Computed values

Compound  Space group  Case  Theory  Remark  Highest zone-center phonon frequency [cm-1]  expt.
ordered In0.75Ga0.25P  P-43m  -  LDA  without LO-TO splitting  334  -
vanadium(IV) sulfide  -  sheet  PET-OMat-S (machine-learned potential)  without LO-TO splitting  429  -
InGa3Te2Se2  P3m1  -1% uniaxial strain along [0001]  PBE+D3(BJ)  without LO-TO splitting  282  -
zinc(II) oxide  -  +3% biaxial strain parallel to (0001), zero out-of-plane strain  PET-MAD-S 1.6 (machine-learned potential)  without LO-TO splitting  504  ZnO (P63mc): highest zone-centre phonon = 552 cm⁻¹ (the silent B1 mode, at 10 K, by inelastic neutron scattering, on a single crystal)
AlCuPt  P3m1  under an applied pressure of 9 GPa  r2SCAN  without LO-TO splitting  381  -
In2GaSb3  Imm2  -  r2SCAN  without LO-TO splitting  205  -
B1 vanadium monocarbide  -  -  optB86b-vdW  without LO-TO splitting  556  -
YScO3  P3m1  -  PBE+D3(BJ)  without LO-TO splitting  552  -